Computed values

formula & symmetry & system & method & remark & CBM depth below vacuum [eV] & observed \\
\hline
BiSbTe3 & P2/m & sheet, 1 layer & vdW-DF-cx & - & 4.4 & - \\
gadolinium chloride (GdCl$_3$) & P6$_3$/m & (0001) slab, 6.1 Å film & r²SCAN & - & 4.5 & - \\
ordered Ge$_{0.5}$Si$_{0.5}$O$_2$ & Cmmm & (010) slab, 9.3 Å film & PBE+D3 & - & 5.7 & - \\
ScCu$_3$In$_2$O$_6$ & C2/m & (010) slab, 14.8 Å film & r2SCAN+D3(BJ)-ATM & - & 3.4 & - \\
chalcopyrite silver gallium selenide & I$\bar{4}$2d & (110) slab, 8.4 Å film & HSE06@PBE & - & 4.0 & - \\
AlIn$_5$As$_6$ & Cm & (010) slab, 6.4 Å film & GGA-PBE & - & 4.4 & - \\
SnBiSbTe$_4$ & R3m & sheet, 2 layers & r²SCAN & doubtful & 4.2 & - \\
HfSTe & P3m1 & sheet, 1 layer & rev-vdW-DF2 & doubtful & 4.7 & - \\
CsRbSiBrI$_5$ & Imm2 & (010) slab, 11.9 Å film & GGA-PBEsol & - & 5.2 & - \\
ordered GaSe$_{0.5}$S$_{0.5}$ & C2/m & sheet, 2 layers & rev-vdW-DF2 & - & 4.3 & - \\
BeZnO$_2$ & P3m1 & (11$\bar{2}$0) slab, 4.5 Å film & HSE06 & - & 3.0 & - \\
Cd2SnO4 & Pbam & (010) surface, 5.0 Å film & GGA-PBE & - & 4.7 & - \\
InGaAlAs$_3$ & P3m1 & (11$\bar{2}$0) slab, 8.2 Å film & GGA-PBE & - & 3.8 & - \\
Bi2Sb2SeTe5 & - & sheet & GGA-PBEsol & - & 4.6 & - \\
ordered InSe$_{0.75}$S$_{0.25}$ & Cm & sheet, 1 layer & PBE+D3(BJ) & doubtful & 4.4 & - \\
zinc-blende InP & F-43m & (110) surface, 16.6 Å film & GGA-PBEsol & - & 4.2 & electron affinity = 4.4 eV ((110) face, derived from the photoelectric threshold) \\
CsGaS$_2$-mC16 & - & (001) slab, 8.3 Å film & PBE+D3(BJ) & - & 2.6 & - \\
ordered Sn$_{0.5}$Ge$_{0.5}$S & Pmc2$_1$ & sheet, 2 layers & rVV10 & doubtful & 3.3 & - \\
anhydrite (calcium sulfate) & - & (001) slab, 14.0 Å film & LDA & - & 1.9 & - \\
ZrSSe & P3m1 & sheet, 1 layer & HSE06@PBE & - & 4.7 & - \\
ordered Ge$_{0.75}$Si$_{0.25}$ & P6$_3$mc & (10$\bar{1}$0) slab, 3.5 Å film, hydrogen-capped & GGA-PBE & - & 3.3 & - \\
MgZn$_3$S$_2$Se$_2$ & P3m1 & (11$\bar{2}$0) slab, 8.0 Å film & PBEsol+D3(BJ) & - & 3.5 & - \\
TaPtSi2 & Pmn21 & (100) surface, 7.0 Å film & GGA-PBEsol & - & 4.6 & - \\
CuGaSSe & Cc & (010) slab, 11.5 Å film & GGA-PBEsol & - & 4.2 & - \\